## Cd3N2 (P-3m1), on the lattice of Ca3N2
HSE06 results
lowest q = 0 optical phonon frequency ν$_{opt}$ (minus sign if imaginary): -151.7 cm^-1

## Pt$_7$In (Fm$\bar{3}$m)
PBEsol results
lowest q = 0 optical phonon frequency ν$_{opt}$ (minus sign if imaginary): 80.36 cm^-1
total EPC strength λ: 0.381
electronic MFP λ$_e$ (T = 300 K): 5.329 nm

## InGaSSe (R3m), -1% biaxial strain in the (0001) plane
HSEsol results
calculated VBM–CBM gap: 1.61 eV

## Zn4STe3 (Pmm2)
r2SCAN results
cell volume per atom: 26.1 Å³ per atom

## Zr$_5$Si (Cmmm)
BEEF-vdW results
DOS within ~0.2 eV of E$_F$: 1.360 states/eV per atom

## Ag2SbS3 (Imm2)
LDA results
formation energy from the elements: -0.15 eV atom⁻¹

## ScAl5N6 (P3m1)
PBEsol results
cell volume per atom: 11.1 Å³ per atom

## Ga2Al3As5 (Cm), -0.8% uniaxial strain along [100]
HSE03 results
calculated VBM–CBM gap: 1.87 eV

## Sc$_3$GeSe$_2$ (Immm), +3% uniaxial strain along [100]
HSE12 results
remark: without LO-TO splitting
top zone-centre optical mode: 266 cm^-1

## InPS$_3$ (C2/m)
optB88-vdW results
calculated direct band gap: 1.110 eV

## Cs$_2$SnSe$_3$ (Cmcm)
r2SCAN results
cell volume per atom: 38.6 Å³ per atom
observed: Cs2SnSe3 (C2/m): volume 41.20 Å³/atom (diffraction)

## Rh$_3$Sn (I4/mmm)
HSE06 results
remark: doubtful: it includes the strain energy of another functional's geometry
total energy with respect to the P63/mmc structure: 5.94 meV per atom